crystal & space group & theory & unit-cell edge length a [Å] & cell parameter along the c axis [Å] & experiment \\
\hline
GdAgGe & P-62m, no. 189 & r²SCAN0 & 7.194 & 4.244 & a = 7.165, c = 4.234 Å (diffraction) \\